Computed values

VS2 [P-3m1] by PBE+D3(BJ) (remark: without LO-TO splitting) => highest optical phonon frequency at Γ 450 1/cm [experimental value: highest zone-centre phonon = 390 cm⁻¹ (powder, 5 K, far-infrared absorption in a CsI pellet)]
InSb by LDA (remark: without LO-TO splitting) => highest optical phonon frequency at Γ 184 1/cm [experimental value: highest zone-centre phonon = 179.5 cm⁻¹ (300 K, THz-TDS and far-FTIR reflectivity)]